Simulation summary

crystal  symmetry  theory  remark  result  experimental value
hexagonal Hg₃AsS₄Cl  No. 186  rVV10  -  formation energy -0.26 eV per atom  -
pyrochlore Zr₂Nd₂O₇  -  r2SCAN+D3  the highest polar mode's  TO phonon at Γ 502 cm⁻¹  -
tetragonal CoZr₂  No. 140  vdW-DF-cx  -  volume 17.7 Å³ per atom  volume = 18.62 Å³/atom (diffraction)
chalcopyrite CdGeAs₂  -  r2SCAN+D3  -  bulk modulus 64 GPa  bulk modulus = 69.7 GPa
monoclinic CrP₄  No. 15  vdW-DF-cx  -  lattice constant a 5.174 Å; lattice constant b 10.684 Å; lattice constant c 5.651 Å; cell angle β 110.18 degrees  a = 5.191, b = 10.76, c = 5.771 Å (on the paper's own axes)
monoclinic NbSmO₄  No. 15  r2SCANh  -  static dielectric constant 19.6  static permittivity = 18.8 (ceramic, microwave frequency (GHz))
L21 SnHfRu₂  -  HSE06 hybrid DFT  -  volume 16.2 Å³ per atom  -
layered perovskite RuSr₂O₄  -  PBE+D3  -  longitudinal speed of sound 6.22 km/s; transverse speed of sound 3.30 km/s; Debye temperature 459 K  Debye temperature = 465 K (300 K, from elastic constants by resonant ultrasound spectroscopy)